Compound & Symmetry & Case & observed & Theory & Remark & Maximum zone-center phonon frequency (no LO-TO splitting) [cm^-1] \\
\hline
Ti2CoAl3 & R-3m & on the lattice of Ti2AgAl3 & - & SevenNet-0 (machine-learned potential) & without LO-TO splitting & 446 \\
Mg$_{2}$AgZn$_{3}$ & R$\bar{3}$m & - & - & PET-OMat-S (machine-learned potential) & without LO-TO splitting & 264 \\
La$_{3}$LuAu$_{4}$O$_{4}$ & I4mm & - & - & PBEsol & without LO-TO splitting & 563 \\
CsTlCu$_{2}$Br$_{3}$Cl & P1 & biaxial ε$_{∥}$ = +1.2%, (001) plane & - & PBEsol & without LO-TO splitting & 364 \\
zinc blende indium phosphide & F$\bar{4}$3m & shear strain of +3.6% between the [001] and [110] directions & unstrained InP (zinc blende (B3), F-43m): highest zone-centre phonon = 306.9 cm⁻¹ (confocal micro-Raman) & Vashishta (force field) & without LO-TO splitting & 323 \\
Ga$_{5}$P$_{3}$As$_{2}$ & Imm2 & - & - & PET-OMAD-S (machine-learned potential) & without LO-TO splitting & 362 \\
RbPbIrH$_{6}$ & F$\bar{4}$3m & - & - & LC-ωPBE & without LO-TO splitting & 2061 \\
L12 Pt$_{3}$Sn & Pm$\bar{3}$m & - & - & r²SCAN & without LO-TO splitting & 171 \\
InGa$_{5}$As$_{3}$Sb$_{3}$ & P3m1 & biaxial ε$_{∥}$ = +2.4%, (0001) plane & - & PBEsol & without LO-TO splitting & 247 \\
TiTa$_{2}$V$_{3}$C$_{3}$ & P3m1 & - & - & PET-OMat-S (machine-learned potential) & without LO-TO splitting & 637 \\
AgCd2InS4 & I-42m & - & - & LDA & without LO-TO splitting & 317 \\
Ti$_{4}$C$_{2}$SnP & P$\bar{6}$m2 & - & - & PET-OMAD-S (machine-learned potential) & without LO-TO splitting & 610 \\
MgPt$_{2}$Cd & I4/mmm & - & - & r²SCAN & without LO-TO splitting & 271 \\
ZrSnPtS$_{6}$ & P3m1 & shear strain of +1.5% between the [11$\bar{2}$0] and [1$\bar{1}$00] directions & - & PET-MAD-S 1.6+D3(BJ) (machine-learned potential) & without LO-TO splitting & 370 \\
monoclinic In₂Ge₂ScGaSe₆ & C2 & - & - & PET-MAD-S 1.6 (machine-learned potential) & without LO-TO splitting & 224 \\
LaTi2Mn3 & P4/mmm & - & - & r²SCAN & doubtful; without LO-TO splitting & 227 \\
NbMoSeTe$_{3}$ & P3m1 & biaxial ε$_{∥}$ = -1.5%, (0001) plane & - & r2SCAN+rVV10 & without LO-TO splitting & 291 \\
BiTeF & P6$_{3}$mc & biaxial ε$_{∥}$ = -2%, (0001) plane & - & r²SCAN & without LO-TO splitting & 223 \\
NbCo3Si4 & R3 & - & - & GFN1-xTB (tight binding) & without LO-TO splitting & 425 \\
NiAs-type scandium monotelluride & - & uniaxial [11$\bar{2}$0] strain of +1.5% & - & PBEsol & without LO-TO splitting & 226 \\
D022 VNi$_{3}$ & I4/mmm & biaxial ε$_{∥}$ = -1.5%, (001) plane & - & PBEsol & without LO-TO splitting & 296 \\
RbScGeBr6 & P312 & - & - & r²SCAN & without LO-TO splitting & 252 \\
Ni$_{3}$As$_{2}$O$_{8}$ & P$\bar{1}$ & - & - & PBEsol & without LO-TO splitting & 824 \\
K3H2F & Immm & at 4.5 GPa & - & r2SCAN+D3(BJ) & without LO-TO splitting & 860 \\
rutile tin dioxide & - & biaxial ε$_{∥}$ = +3%, (100) plane & unstrained SnO2 (rutile, P42/mnm): highest zone-centre phonon = 779.5 cm⁻¹ (powder, 80 K, Raman spectroscopy) & LDA & without LO-TO splitting & 734 \\
ZrAlSe & P4/nmm & - & - & HISS & without LO-TO splitting & 389 \\
KBrF$_{2}$ & P6$_{3}$/mmc & - & - & BEEF-vdW & without LO-TO splitting & 472 \\
La$_{3}$SnO & Pm$\bar{3}$m & biaxially strained by +1.6% in the (001) plane, cell otherwise fixed & - & LDA & without LO-TO splitting & 367 \\
BaSrCdBr$_{6}$ & Imm2 & - & - & HSE06 & without LO-TO splitting & 148 \\
BaSeCl & Immm & - & - & r²SCAN & without LO-TO splitting & 270 \\
TiZrMo2Si2 & I4mm & on the lattice of TiZrTa2Si2 & - & PBEsol & without LO-TO splitting & 352 \\
MgCd$_{2}$CoO$_{4}$ & R3m & - & - & PET-OMat-S (machine-learned potential) & not the ground state; without LO-TO splitting & 577 \\